Si2CGe in P3m1, -1.5% biaxial strain in the (0001) plane; DFT (PBE); volume: 15.1 Å³/atom
CoFe in Cmmm, no. 65; r2SCAN meta-GGA (remark: doubtful: it includes the strain energy of another functional's geometry); energy relative to the Amm2 structure: 2.66 meV/atom
Al4PbSi in R3m, no. 160; DFT (PBEsol); density of states within about 0.2 eV of the Fermi level: 0.421 states/eV per atom
Al2AsP in P3m1, no. 156; PW91; calculated smallest direct gap: 1.940 eV
Sc2BiAlO6 in R3, no. 146; HSE06 hybrid DFT; calculated band gap: 3.63 eV
Cs2SnBr3I3 in R3m, no. 160; SevenNet-l3i5 (machine-learned potential); volume: 44.2 Å³/atom
CuAl in P-6m2, no. 187, uniaxial strain ε = -2.25% along [0001]; DFT (PBE) (remark: without LO-TO splitting); highest zone-center phonon frequency: 319 cm-1
HfSc3N4 in Pm-3m, no. 221, uniaxial strain ε = +3% along [001]; r2SCAN meta-GGA (remark: without LO-TO splitting); highest zone-center phonon frequency: 550 cm-1
antiperovskite Mn3AlN; DFT (PBE); volume: 10.7 Å³/atom
spinel cadmium thioaluminate; PET-OMat-S (machine-learned potential); volume: 19.9 Å³/atom; vs measured: CdAl2S4 (I-4): volume 22.82 Å³/atom (diffraction)
MgTiS3 in P1, no. 1; DFT (PBEsol); formation energy: -1.28 eV/atom
Li2MnF5 in C2/c, no. 15, uniaxial strain ε = +1% along [010]; TPSS (remark: not the ground state); calculated band gap: 1.11 eV
Pt3NiGe2Si2 in Pm, no. 6; vdW-DF-cx; density of states within about 0.2 eV of the Fermi level: 0.287 states/eV per atom
rhombohedral bismuth ferrite, (0001) in-plane biaxial strain of -0.5%; DFT (PBE) (remark: doubtful); mean electron effective mass: 8.67 m_e
hcp zinc in P63/mmc, no. 194; DFT (PBE); volume: 15.3 Å³/atom; vs measured: volume 15.21 Å³/atom (diffraction)
ZnGePAs in P3m1, no. 156; PBE+D3(BJ); density of states within about 0.2 eV of the Fermi level: 0.095 states/eV per atom